Calculated properties

Ti3Mo (Fm-3m) by DFT (r2SCAN) -> formation energy -0.01 eV/atom
CoRuO4 (P21/c) by r2SCAN+U -> field gradient Vzz (Co) 13.1 ×10²¹ V/m², field gradient's asymmetry (Co) 0.38, quadrupole coupling size (Co) 133 MHz, highest NQR line (Co) 28.1 MHz, field gradient Vzz (Ru) -4.06 ×10²¹ V/m², field gradient's asymmetry (Ru) 0.63
Sc2NiPt (P4/mmm) by DFT (r2SCAN) -> reflectance (450 nm) 29 %, reflectance (550 nm) 39 %, reflectance (633 nm) 47 %, reflectance (650 nm) 49 %
Cr5B3 (I4/mcm) by DFT (r2SCAN) -> absorption of a small sphere in water (400 to 700 nm) 12 μm²/μm³, absorption of a small sphere in water (700 to 1350 nm) 5.3 μm²/μm³
La3AgAl3Ge2 (P-62m) by DFT (r2SCAN) -> field gradient Vzz (Al) 1.09 ×10²¹ V/m², field gradient's asymmetry (Al) 0.88, quadrupole coupling size (Al) 3.87 MHz, highest NQR line (Al) 1.04 MHz, field gradient Vzz (Ge) -14.1 ×10²¹ V/m², field gradient's asymmetry (Ge) 0.00
Na3PO3Se (R3c) by DFT (r2SCAN) -> nearest neighbours (P–O) 1.53 Å, nearest neighbours (P–Se) 2.25 Å, nearest neighbours (Na–O) 2.41 Å
magnesium orthotellurate (Mg3TeO6) (P21/c) by DFT (r2SCAN) -> mean Bader basin volume (Mg) 4.9 Å³, mean Bader basin volume (Te) 8.2 Å³, mean Bader basin volume (O) 13.5 Å³
calcium iridate (CaIrO3) (R-3c) by DFT (r2SCAN) -> volume 11.5 Å³/atom [observed: CaIrO3 (Cmcm): volume = 11.29 Å³/atom (2 K, diffraction)]
Ca2Pt4InSi3 (P-4m2) by DFT (r2SCAN) -> interband ε2 (3 eV) 6.3, interband ε2 (5 eV) 6.4
Rb2Zn5P4 (Cmcm) by DFT (r2SCAN) -> calculated band gap 1.03 eV
Y2MnGa6 (Fm-3m) by r2SCAN+SOC -> orbital moments (spins along a, Mn) 0.011 μB
Y2RhIrGa2 (Pmc21) by DFT (r2SCAN) -> states at the Fermi level 0.66 per eV per atom